When SnMoS4 (P-6m2) (biaxial ε∥ = -1%, (0001) plane) is calculated with PBE+D3(BJ), the lattice constant a is 3.333 Å, the lattice constant c is 11.92 Å, the density is 4.963 g/cm³, the mean distance to the nearest neighbour is 2.490 Å, the shortest distance from Mo to its first shell of neighbours is 2.445 Å and the longest distance from Mo to its first shell of neighbours is 2.445 Å. We ran DFT-PBEsol on TaAlAs (C2) (on the lattice of TaGaAs) and found that its computed band gap is 0.00 eV. We ran DFT-PBE on PbSnPBi (R3m) (on the lattice of PbSnPSb) and found that its density of states within about 0.2 eV of the Fermi level is 0.384 states/eV per atom and its mean Fermi velocity is 6.946 10⁵ m/s. We ran revPBE on Nb2Ta3C5 (R3m) and found that its volume is 13.6 Å³/atom. We ran PET-MAD-S 1.6 (machine-learned potential) on indium suboxide (Pn-3m) and found that its volume is 20.6 Å³/atom. When Ga2NAs (P-4m2) (sheared by +1.5% between the [001] and [110] axes) is calculated with DFT-PBE, the mean distance to the nearest neighbour is 2.163 Å, the shortest distance from Ga to its first shell of neighbours is 2.087 Å and the longest distance from Ga to its first shell of neighbours is 2.093 Å. We ran DFT-PBE on zirconia (P42/nmc) (under uniaxial strain of -0.5% in the [110] direction) (remark: without LO-TO splitting) and found that its top optical phonon is 623 cm-1. Experimentally, unstrained ZrO2 (tetragonal, P42/nmc) has a highest zone-centre phonon of 648 cm⁻¹ (powder, Raman spectroscopy). When ordered MgSn0.25Ge0.25Si0.5N2 (P1) is calculated with DFT-PBEsol, the lattice constant a is 5.159 Å, the lattice constant b is 5.493 Å, the lattice constant c is 6.604 Å, the density is 4.053 g/cm³ and the mean distance to the nearest neighbour is 1.856 Å. We ran DFT-r2SCAN on TaSbO5 (Cmmm) (remark: doubtful: it includes the strain energy of another functional's geometry) and found that its energy of formation is -2.05 eV/atom. We ran PET-OMAD-S (machine-learned potential) on Si4CGe3 (Amm2) (+1.5% uniaxial strain along [100]) and found that its energy relative to the unstrained cell is 1.653 meV/atom and its uniaxial stress, positive in tension is 1.948 GPa. When BaMnPAs (I4/mmm) (biaxial ε∥ = +0.8%, (110) plane) is calculated with DFT-PBEsol, the lattice constant a is 3.927 Å, the lattice constant c is 23.27 Å, the density is 5.519 g/cm³, the mean distance to the nearest neighbour is 2.693 Å, the shortest distance from Ba to its first shell of neighbours is 3.325 Å and the longest distance from Ba to its first shell of neighbours is 3.927 Å. When InPb4Te5 (I4/mmm) (under uniaxial strain of -2% in the [100] direction) is calculated with DFT-r2SCAN, the energy relative to the unstrained cell is 2.031 meV/atom and the uniaxial stress, positive in tension is -0.976 GPa. When TaCoMo (P3m1) is calculated with AM05, the density of states within about 0.2 eV of the Fermi level is 1.160 states/eV per atom, the mean Fermi velocity is 2.938 10⁵ m/s, the spin polarisation near the Fermi level is -6.48 % and the largest spin moment on one atom is 1.468 μB. We ran DFT-PBEsol on indium(I) chloride (Pm-3m) and found that its computed smallest direct gap is 0.764 eV. When K3TeF (Pm-3m) is calculated with DFT-PBEsol, the hole mass (harmonic mean over directions) is 0.649 m_e. When Zr2Si3C5 (R3m) is calculated with DFT-PBE, the volume is 12.9 Å³/atom.